Calculated properties

- InS in Pnnm, #58: r²SCANh (remark: doubtful: the result may owe much to the strain of another method's geometry) calculated band gap 2.3 eV; vs experimental value: band gap = 1.9 eV (single crystal, 300 K, optical measurements)
- Li₂TeI₆ in P3̄1m, #162: HSE06+D3 calculated band gap 2.5 eV
- 2H-CuAlO₂ in P6₃/mmc, #194: LAK calculated band gap 2.4 eV
- NiSi in P4/nmm, #129: HSE06 hybrid DFT calculated band gap 0.0 eV; vs experimental value: NiSi (Pnma): band gap = 0 eV (metallic, no gap)